DFT results

MgCN2 [R-3m], -0.8% [11-20] uniaxial strain
functional: r²SCAN
volume per atom: 10.8 A^3/atom

NbTi2N3 [Immm]
functional: optB88-vdW
volume per atom: 10.0 A^3/atom

LuC3O6H3 [R3m]
functional: TM
volume per atom: 9.1 A^3/atom

ordered Ta1.5Nb0.5Cr [P4/mmm], using the Ta3NbMo2 cell parameters
functional: r²SCAN+rVV10
calculated E_gap: 0.00 eV

BiSbAs2 [R3m]
functional: PBEsol+D3
remark: doubtful
mean carrier speed at the Fermi energy: 5.784 10⁵ m/s

InSeO3F [P21/m]
functional: N12
remark: doubtful: it includes the strain energy of another functional's geometry
formation energy per atom: -1.43 eV atom⁻¹

Be2Li3NaTe4 [Cm]
functional: r²SCAN
formation energy per atom: -0.81 eV atom⁻¹

AcLu3O4Se2 [Cm]
functional: r²SCAN
mean interatomic distance between actinium and its 4 nearest neighbouring atoms: 2.474 Å
mean interatomic distance between lutetium and its 4 nearest neighbouring atoms: 2.255 Å

Sn2MoHfS8 [C2/m], under an applied pressure of 0.5 GPa
functional: GGA-PBEsol
remark: without LO-TO splitting
top zone-centre optical mode: 338 cm⁻¹

In3AuBa [I4mm]
functional: optPBE-vdW
DOS within ~0.2 eV of EF: 0.426 states/eV per atom
polycrystalline shear modulus in the Voigt-Reuss-Hill approximation: 17.09 GPa
E_VRH: 45.09 GPa
stiffness matrix element C11: 63.92 GPa
stiffness matrix element C12: 18.62 GPa
stiffness matrix element C13: 38.40 GPa

zincblende InSb, -1.2% [001] uniaxial strain
functional: r²SCAN
energy difference ΔE with respect to the unstrained lattice: 0.578 meV/atom
uniaxial stress (tension positive): -0.447 GPa

delta-SnAu
functional: optB86b-vdW
volume per atom: 23.3 A^3/atom
experimental value: volume = 22.35 Å³/atom (diffraction)

InYTe2 [Amm2]
functional: r²SCAN
lowest optical-branch frequency at the BZ center (negative for an imaginary mode): 35.24 cm⁻¹

PbNaSeI [R3m]
functional: GGA-PBEsol
lowest optical-branch frequency at the BZ center (negative for an imaginary mode): 54.32 cm⁻¹
mean clamped-ion dielectric constant: 6.831
lattice thermal conductivity at 300 K, averaged over x, y and z: 1.007 W/m·K
κph(300 K) perpendicular to the c axis: 1.151 W/m·K
c-axis lattice thermal conductivity at 300 K: 0.721 W/m·K
average lattice thermal conductivity of the isotopically pure crystal at 300 K: 1.009 W/m·K

La2Ge2Se [R-3m]
functional: r²SCAN-L
volume per atom: 26.0 A^3/atom

InTi2N [R-3m]
functional: RPA@r²SCAN
formation energy per atom: -1.07 eV atom⁻¹